First-principles data

Task: estimate the DFT (PBEsol) result for a (100)-oriented CdSSeZn surface in Pmn2_1, no. 31 (6.1 Å film).
Answer: E_vac − E_CBM 3.87 eV

Q: What does DFT (PBEsol) give for a W dopant on a Si site in Hf5Si3 in P6_3/mcm, no. 193 (1 in 12)?
A: The average DOS within approximately ±0.4 eV of the Fermi level is 0.574 states/eV per atom.

Q: What does HSE06 hybrid DFT give for a Ti dopant on a Rh site in F6Rb3Rh in P-1, no. 2 (1 in 4)?
A: The ⟨d⟩ from the doped site to its 6 NNs is 1.872 Å and the per-atom volume change ΔV/V_0 is 0.591 %.

Task: estimate the r2SCAN meta-GGA result for a neutral O vacancy in HfOZr in P3m1, no. 156 (27-atom cell, from the pure elements).
Answer: formation energy 5.44 eV

Q: What does DFT-LDA give for a neutral Li interstitial in AgAlSiTe4 in I-4 (35-atom cell, from the pure elements) (remark: doubtful: it includes the strain energy of another functional's geometry)?
A: The formation energy is -0.43 eV.

Task: estimate the HSE06 hybrid DFT result for a (001)-oriented CoMnNi2Pt2 surface in P2/m, no. 10 (12.7 Å film).
Answer: total magnetic moment per atom 1.47 μB/atom

Task: estimate the HSE06 hybrid DFT result for a (11-20)-oriented AsBeHSr surface in P3m1, no. 156 (7.9 Å film).
Answer: ionisation energy 4.56 eV

Q: What does r2SCAN+D3(BJ) give for a (001)-oriented Ca2N5W2 surface in C2/m, no. 12 (11.4 Å film)?
A: The workfunction is 2.72 eV.

Q: What does HSE06 hybrid DFT give for a (100) film of CaAu2In2 (about 9 Å thick (on the ordered crystal's own axes))?
A: The workfunction is 3.89 eV.

Task: estimate the rVV10 result for an ultrathin sheet of Ga3InSe3Te in Cm, no. 8 (1 layer).
Answer: electron effective mass m* 0.15 m₀

Task: estimate the r2SCAN meta-GGA result for an As dopant on a Se site (next to 1 Ta and 2 W) in a sheet of S2Se2TaW (1 in 12).
Answer: substitution energy 1.65 eV

Q: What does HSE06 hybrid DFT give for the (110) surface of Sc4Rh5In in P4/mmm (6.8 Å film) (remark: doubtful: the k-mesh, or the interpolation on it, may be too coarse)?
A: The workfunction is 4.13 eV.

Q: What does HSE06 hybrid DFT give for Mg substituting for Zn in Sc4AgZn2In in R-3m (1 in 8) (remark: doubtful: it includes the strain energy of another functional's geometry)?
A: The substitution energy is 0.54 eV.

Task: estimate the DFT (PBEsol) result for Sc4Au2CuGa in R-3m (remark: without LO-TO splitting).
Answer: highest optical phonon frequency at Γ 222 cm-1

Q: What does r2SCAN meta-GGA give for AsS5Sc6 in C2/m, no. 12?
A: The formation energy is -2.07 eV/atom.

Q: What does DFT (PBEsol) give for Au2SbSn in R3m, no. 160?
A: The average DOS within approximately ±0.2 eV of the Fermi level is 0.447 states/eV per atom and the mean Fermi velocity ⟨v_F⟩ is 9.546 10⁵ m/s.

Task: estimate the MACE-MPA-0 (machine-learned potential) result for FePd3Pt in Cm, no. 8.
Answer: polycrystalline transverse sound velocity 2.266 km s⁻¹ and Debye temperature derived from elastic moduli 307.7 K

Task: estimate the PET-OMAD-S (machine-learned potential) result for In8Sn in I4/mmm, no. 139 (remark: doubtful: it relaxed to a cell whose proportions differ from the given one's by over 8%).
Answer: atomic volume 25.8 Å3/atom

Q: What does DFT-LDA give for Ni15SbSn4 in P4/mmm, no. 123 (remark: doubtful: the average over energy may be far from the value at the Fermi level itself, and can even change the other way)?
A: The average DOS within approximately ±0.4 eV of the Fermi level is 0.645 states/eV per atom.

Q: What does r2SCAN meta-GGA give for cabriite (CuPd2Sn)?
A: The unit-cell parameter a is 3.959 Å, the b is 7.860 Å and the c is 7.918 Å.
When it is measured, a = 3.94 Å (X-ray powder diffraction, on the paper's own axes).

Task: estimate the r2SCAN-L result for AgCa2Ga6Sn in P-4m2, no. 115.
Answer: average DOS within approximately ±0.4 eV of the Fermi level 0.240 states/eV per atom

Q: What does r2SCAN+SOC give for C3Nb2Ta2 in R-3m, no. 166?
A: The average DOS within approximately ±0.2 eV of the Fermi level is 0.269 states/eV per atom.

Task: estimate the r2SCAN meta-GGA result for Sr2Ag2ZrSe4S in Cm.
Answer: calculated VBM–CBM gap 0.41 eV

Q: What does HSE06 hybrid DFT give for a (11-20)-oriented Br6Cs2HgSn surface in R-3, no. 148 (12.0 Å film)?
A: The E_vac − E_CBM is 4.26 eV.